Computed values

## pyrochlore ytterbium titanate
MS2 results
site-resolved spin magnetic moment of Yb: 0.89 μB
lab value: ordered moment 0.95 μB (for Yb, at 0.06 K, by neutron diffraction, on a powder)

## NaYbP2S6 (P-1)
SCAN results
site-resolved spin magnetic moment of Yb: 0.68 μB

## monoclinic YbKSiS4 (P2_1)
HSEsol results
site-resolved spin magnetic moment of Yb: 0.96 μB

## YbAs (Fm-3m)
optB88-vdW results
site-resolved spin magnetic moment of Yb: 0.00 μB
lab value: ordered moment 0.85 μB (for Yb)

## K6Yb3P5S20 (C2/c)
LDA results
site-resolved spin magnetic moment of Yb: 0.59 μB

## spinel CdYb2S4
PBE0 results
site-resolved spin magnetic moment of Yb: 0.98 μB

## zircon-type ytterbium phosphate
r2SCAN0 results
site-resolved spin magnetic moment of Yb: 1.00 μB

## Ba2YbTaO6 (Fm-3m)
PBE results
site-resolved spin magnetic moment of Yb: 0.83 μB